cubic Mg2AuAg in Fm-3m, (111) plane strained biaxially by +3% | DFT-LDA (remark: doubtful) | E_strained − E_unstrained 15.69 meV/atom
rhombohedral KLiTaNbO6 in R3 | DFT-LDA (remark: doubtful) | hole eff. mass (directional harmonic avg.) 2.330 m_0
Ta2Nb2MoC5 in R-3m | DFT-LDA | density of states within about 0.2 eV of the Fermi energy 0.381 states/eV per atom
tetragonal Fe5Co4Pd in P4/m | r2SCAN meta-GGA | calculated bandgap 0.00 eV
rhombohedral AuGaTe2 in R-3m | PET-OMAD-S (machine-learned potential) | elastic stiffness c44 45.94 GPa | ν (Hill average) 0.333 | polycrystalline P-wave velocity 3.525 km s⁻¹ | vt (polycrystal) 1.764 km s⁻¹ | ΘD (elastic) 205.4 K
trigonal zirconium(IV) sulfide in P-3m1, (0001) plane strained biaxially by -1% | PET-OMat-S+D3(BJ) (machine-learned potential) | cell volume per atom 21.5 A^3/atom
orthorhombic SrPbTi2O6 in Pmm2 | DFT (PBEsol) | softest optical mode frequency at q = 0 (negative if unstable) 60.43 cm^-1
Ba4Sb3 in I-43d | DFT (PBEsol) | cell volume per atom 39.3 A^3/atom
tetragonal BAlN2 in P4/mmm | PET-OMat-S (machine-learned potential) | cell volume per atom 7.2 A^3/atom
ZnO in P4/mmm, -1.2% biaxial strain in the (001) plane | HSE06 hybrid DFT (remark: doubtful: the step to a band edge, which was taken from another method's bands, may not hold here) | calculated lowest direct band-gap energy E_dir 3.868 eV [experiment: unstrained ZnO (wurtzite, P63mc): band gap = 3.37 eV]
orthorhombic WRu4Ir in Amm2, uniaxial strain ∥ [100]: -3.6% | DFT (PBEsol) | longest center-to-vertex distance in the W coordination polyhedron 2.792 Å | ⟨ε⊥⟩ 1.078 %
rhombohedral Cd2NF in R-3m | DFT (PBEsol) | unit-cell parameter a 3.440 Å | length of lattice vector c 16.53 Å | density 7.582 g/cm3 | average nearest-neighbour interatomic distance 2.363 Å | shortest F–neighbor distance in the first coordination shell 2.543 Å | longest center-to-vertex distance in the F coordination polyhedron 2.543 Å
trigonal InBSb2 in P3m1, (11-20) plane strained biaxially by -1.6% | DFT (PBEsol) | unit-cell parameter a 4.019 Å | length of lattice vector c 7.028 Å | density 6.126 g/cm3 | average nearest-neighbour interatomic distance 2.412 Å | shortest In–neighbor distance in the first coordination shell 2.706 Å | longest center-to-vertex distance in the In coordination polyhedron 2.766 Å
InGaAl2N4 in P3m1 | HSE06 hybrid DFT | calculated bandgap 2.33 eV
B2 rhodium aluminide, at 7.5 gigapascals | DFT (PBEsol) | unit-cell parameter a 2.940 Å | density 8.488 g/cm3 | average nearest-neighbour interatomic distance 2.546 Å | shortest Rh–neighbor distance in the first coordination shell 2.546 Å | longest center-to-vertex distance in the Rh coordination polyhedron 2.546 Å | (V − V0)/V0 -3.216 % [experiment: RhAl (CsCl type, Pm-3m) at ambient pressure: a = 2.986 Å; RhAl (Pm-3m) at ambient pressure: density = 8.1 g/cm³ (X-ray)]
rhombohedral Zn2HfPbO6 in R3 | SevenNet-l3i5+D3(BJ) (machine-learned potential) | elastic stiffness c44 50.67 GPa | ν (Hill average) 0.336 | polycrystalline P-wave velocity 5.211 km s⁻¹ | vt (polycrystal) 2.590 km s⁻¹ | ΘD (elastic) 377.1 K
hexagonal Pd2BiSn in P-6m2 | PET-OMAD-S (machine-learned potential) | incompressibility 104 GPa
SnGeBi4Se8, two-dimensional structure | HSE06 hybrid DFT (remark: doubtful) | CBM depth below vacuum 5.71 eV
BaAlGeH in P3m1 | DFT (PBEsol) (remark: doubtful) | εs 20.4
body-centered cubic niobium metal | DFT (PBE) | cell volume per atom 18.2 A^3/atom [experiment: volume = 17.98 Å³/atom (diffraction)]
tetragonal VMoS5 in I4mm, at 8 gigapascals | DFT (PBE) | cell volume per atom 25.7 A^3/atom
monoclinic ferric oxychloride in P2/c, uniaxial strain ∥ [100]: -1% | LDA+U | highest spin moment of any atom 4.009 Bohr magnetons
hexagonal HfMoN2 in P-6 | MS2 (remark: doubtful: it includes the strain energy of another functional's geometry) | E_f -1.17 eV per atom
cubic Y3GaP4 in Pm-3m, at the lattice parameters of Y3InP4 | r2SCAN meta-GGA | polycrystalline P-wave velocity 5.701 km s⁻¹ | vt (polycrystal) 3.270 km s⁻¹ | ΘD (elastic) 381.8 K